Computed values

Task: estimate the PBE result for Ca3Au [No. 62].
Answer: energy of formation -0.48 eV/atom

Task: estimate the PBEsol result for Sn2GePb [No. 156].
Answer: density of states within about 0.2 eV of the Fermi level 0.237 states/eV per atom and mean Fermi velocity 4.080 10⁵ m/s

Q: What does PBE give for V_O (q = 0) (site 1 of 4) in CdZn3O4 [No. 156] (simulation box of 32 atoms)?
A: The mean outward shift of the defect site's first shell of neighbours is -0.126 Å and the largest shift of a host atom is 0.309 Å.

Task: estimate the r2SCAN result for the (11-20) facet of Mg2Hg2S3Se [No. 160] (4.2 Å thick film).
Answer: surface energy 0.28 J/m2

Q: What does LDA give for the (001) facet of cobalt monoboride (CoB) [No. 62] (5.8 Å thick film)?
A: The density of states within about 0.2 eV of the Fermi level is 0.832 states/eV per atom.

Task: estimate the PBEsol result for L10 AuCu [P4/mmm].
Answer: calculated band gap 0.00 eV

Q: What does PBE give for the (110) facet of fcc cobalt metal (16.2 Å thick film)?
A: The surface energy is 2.49 J/m2.
Experimentally, Co (Fm-3m) has a mean surface energy of 2.282 J/m² (high temperature, near melting point).

Task: estimate the r²SCAN+rVV10 result for the (100) facet of YRh2Ge2 [No. 139] (6.1 Å thick film).
Answer: density of states within about 0.2 eV of the Fermi level 0.544 states/eV per atom

Task: estimate the LDA result for the (100) facet of Si2CGe [No. 31] (8.4 Å thick film).
Answer: calculated band gap 0.34 eV

Q: What does PET-MAD-S 1.6 (machine-learned potential) give for a neutral Os vacancy in LaOs4As12 [Im-3] (34-atom cell, from the pure elements)?
A: The defect formation energy is 3.01 eV.

Q: What does PBE give for a free-standing 2D crystal of BiSbTe3?
A: The electron affinity is 4.43 eV.

Task: estimate the HSE06@PBE result for MgZnSn2O6 [No. 146].
Answer: calculated band gap 3.76 eV

Q: What does revPBE give for a free-standing 2D crystal of dichromium pentoxide (Cr2O5) [No. 59] (1 layer thick) (remark: doubtful: it includes the strain energy of another functional's geometry)?
A: The energy of formation is -1.66 eV/atom.

Q: What does PBEsol give for the (0001) facet of rhombohedral elemental antimony [No. 166] (14.7 Å thick film)?
A: The surface energy is 0.29 J/m2.

Task: estimate the PET-OMat-S (machine-learned potential) result for PdNiBiSb [P3m1] (remark: without LO-TO splitting).
Answer: top optical phonon 204 cm-1

Task: estimate the r2SCAN result for wurtzite InN [P63mc].
Answer: volume 15.6 Å³/atom
In the lab, it shows a volume of 15.39 Å³/atom (diffraction).